DFT results

Calculations on In_Al in AlGa₃O₆ (No. 146) (1 in 4) with HSE06@PBE yield a calculated largest energy gap near the Fermi level of 4.226 eV and a calculated energy separation between the highest filled and lowest empty states of 4.226 eV. Experiment gives Al0.5Ga1.5O3 (alloy, monoclinic beta, C2/m) a band gap of 5.15 eV (film, XPS energy loss onset). Calculations on the (1 0 0) surface plane of GeSi (No. 40) (7.8 Å film, hydrogen-capped) with PBE0@PBE yield a calculated energy band gap of 2.42 eV. As measured, Si0.5Ge0.5 (alloy, amorphous) has an optical gap of 1.43 eV (film, hydrogenated a-Si,Ge:H, about 50 at.% Ge, magnetron sputtered, Tauc plot). Calculations on V_P (q = 0) (site 2 of 2) in BrClLi₈P₂ (No. 10) (24-atom cell) with r²SCAN+D3(BJ) yield a net spin magnetization integrated over the cell of 1 μ_B and a maximum atom-resolved spin moment of 0.033 μ_B. Calculations on a freestanding sheet of BiSe₄Ta (No. 8) (1 layer) with PBE+D3(BJ) yield a mean NN distance of 2.632 angstrom, a thickness excluding van der Waals radii of 3.479 angstrom, a cell parameter a of 3.586 angstrom and a length of lattice vector b of 6.802 angstrom.